First-principles data

ZrGeO4 (I-4m2) | M08-HX | calculated band gap 8.5 eV
CrMnPt₆ (P4/mmm), (110) plane strained biaxially by -2% | DFT-PBEsol | calculated band gap 0.0 eV
La₈As₂Sb₂SeS₃ (C2/m) | DFT (LDA) | calculated band gap 0.0 eV
Y₂MnS₄ (Fd3̄m) | HSEsol | calculated band gap 1.8 eV
In₃AsSb₂ (P3̄m1), -0.8% uniaxial strain parallel to [0001] | OFR2 | calculated band gap 0.0 eV
Cu₄S (P4̄2₁c) | DFT-r2SCAN (remark: doubtful) | calculated band gap 0.0 eV
Ca₂MgTl₄Al₂ (P1̄), 67% unlike-species pairs, P1̄ ordering | DFT-PBEsol | calculated band gap 0.0 eV
Na₂UO₃ (C2/m) | DFT-r2SCAN (remark: doubtful) | calculated band gap 0.0 eV
CaLaPt₂Ni₆B₂ (P6/mmm), (0001) plane strained biaxially by -1% | WC | calculated band gap 0.0 eV
La₈O₈Te₃S (P4/mmm) | DFT-HSE06 | calculated band gap 2.9 eV
HfSnS₄ (P3̄m1) | HSE06+D3(BJ) | calculated band gap 2.0 eV
PbSnMgSe₃ (Imm2) | DFT-HSE06 | calculated band gap 0.8 eV
Sc₂GeTe₄ (C2/m) | SCAN0 | calculated band gap 1.5 eV
powellite (CaMoO₄), pressure: 6 GPa | DFT-HSE06 | calculated band gap 5.0 eV [measured: CaMoO4 (I41/a) at ambient pressure: band gap = 4.76 eV (single crystal, optical absorption edge)]
HfTiZrS₃Se₃ (R3) | HSE06+D3(BJ) | calculated band gap 1.0 eV
PdNi₇Si₈ (Cm), (010) plane strained biaxially by +1% | DFT-PBEsol | calculated band gap 0.0 eV
C₃H₉ISn (P2₁/m) | PBE0 | calculated band gap 5.7 eV
Ni (Fm3̄m), (110) biaxial strain, ε_∥ = +1.5%, ε_⊥ = 0 | DFT-r2SCAN | calculated band gap 0.0 eV [measured: unstrained Ni (Fm-3m): band gap = 0 eV (a metal, no gap)]
MgBeSnPbP₄ (I4̄) | GW (G₀W₀@HSE06) | calculated band gap 1.4 eV
dry ice (CO₂), pressure: 4 GPa | HSE06+D3 | calculated band gap 9.0 eV
gurimite (Ba₃V₂O₈) | DFT-PBEsol | calculated band gap 3.7 eV [measured: optical gap = 3.57 eV (powder, diffuse reflectance edge)]
PrVOSe₂ (C2/m) | PBEsol+DMFT (remark: 4f levels left out) | calculated band gap 0.0 eV
Hf₃PtSe₈ (P3̄m1), (0001) plane strained biaxially by -1.5% | HSE06+D3(BJ) | calculated band gap 0.8 eV
Ba₃Mg₂Cu₂As₄ (P3̄m1), same cell size and shape as Ba₃Mg₂Cu₂Sb₄ | PBE0 | calculated band gap 1.3 eV
InGaSbAs (Cm), pressure: 1.5 GPa | SCAN | calculated band gap 0.0 eV
VNiBi (P63/mmc) | DFT-HSE06 (remark: not the ground state) | calculated band gap 0.0 eV
TiZr3S4Se4 (P3m1) | DFT-r2SCAN | calculated band gap 0.1 eV
SrAg₂ (P6/mmm) | DFT-PBEsol | calculated band gap 0.0 eV
C₉H₈BrNO₂ (P1̄), pressure: 4 GPa | r2SCANh | calculated band gap 2.3 eV
HfAlNbN₃ (P3m1) | TASK | calculated band gap 0.0 eV
CuAlGaTe4 (P222) | DFT-HSE06 | calculated band gap 0.0 eV
Cu₂GaFeO₄ (P6̄m2), sheared by +1.5% between the [11̄00] and [0001] axes | DFT-HSE06 | calculated band gap 1.8 eV [measured: CuGa0.5Fe0.5O2 (alloy, delafossite, R-3m): optical gap = 3.4 eV (film, direct)]